| Formula | Symmetry | System | Theory | Remark | Result | experimental value |
|---|---|---|---|---|---|---|
| 1T-HfSe2 | - | substitutional Mo impurity at the Hf site, 1 out of 9 | HSE06 | doubtful: it includes the strain energy of another functional's geometry | substitution energy 3.8 eV | - |
| Si3Te4 | C2/m | - | LDA | - | volume 25 Å³ per atom | - |
| Rb2NiCl5 | I4mm | (100) surface, 10.5 Å film | vdW-DF2 | - | net moment 0.1 μB per atom | - |
| ZrS2I2 | C2/m | sheet, 4 layers | rVV10 | - | cleavage energy 0.3 J/m² | - |
| RbMg4Sb3 | P4/mmm, #123 | neutral vacancy on the Sb sublattice (8-fold site), supercell size: 32 atoms, reference: pure elements | r2SCAN | - | defect formation energy 3.6 eV | - |
| Rh2In9 | P21/c, #14 | - | r2SCAN | - | lattice constant a 7.030 Å; lattice constant b 7.060 Å; lattice constant c 9.729 Å; density 8.536 g/cm³; mean distance to the nearest neighbour 2.763 Å; β of the conventional cell 93.04 ° | - |
| U2RuC2 (0 0 1) surface | I4/mmm, #139 | 18.5 Å thick | LDA | doubtful | work function 3.5 eV | - |
| AgCu3In (0 0 1) surface | P-1, #2 | 18.2 Å thick | HSE06 | doubtful: it includes the strain energy of another functional's geometry | surface energy 1.0 J/m² | - |
| InGaN2 | Cc, #9 | neutral vacancy on the N sublattice (site 2 of 4), 32-atom supercell | PBEsol | - | theoretical widest gap near the Fermi level 1.394 eV; theoretical gap between filled and empty levels 0.000 eV | In0.5Ga0.5N (alloy, wurtzite, P63mc): band gap = 1.75 eV (film, 295 K, optical absorption) |
| BaCa2Mg | P4mm, #99 | - | PET-OMat-S (machine-learned potential) | - | shear modulus (Hill average) 7.52 GPa; Young's modulus (Hill average) 19.39 GPa; elastic constant C11 21.54 GPa; elastic constant C12 10.90 GPa; elastic constant C13 14.04 GPa; elastic constant C33 17.33 GPa | - |
| GaAl3PSb3 | Pm | Si substituting for Al (site 1 of 3), 1 in 12 | HSE06 | - | theoretical widest gap near the Fermi level 0.806 eV; theoretical gap between filled and empty levels 0.000 eV | - |
| Sr3IrN3 | P63/m, #176 | neutral O in an interstitial position, supercell size: 28 atoms, reference: pure elements | PBEsol | - | defect formation energy -4.2 eV | - |
| Y5RhPd4 (1 0 1) surface | P4/mmm, #123 | 13.5 Å thick | PBEsol | - | surface energy 1.5 J/m² | - |
| Bi3InSb2Te9 | - | freestanding sheet | LDA | doubtful | ionization potential 5.4 eV | - |
| ZnSiO3 | Ibam, #72 | substitutional Mo impurity at the Si site, 1 out of 8 | r2SCAN | doubtful | largest spin moment on one atom 1.037 μB | - |
| fergusonite LuTaO4 | C2/c, #15 | substitutional Mn impurity at the Ta site, 1 out of 4 | WC | - | net spin moment of the cell 2 μB; largest spin moment on one atom 1.686 μB | - |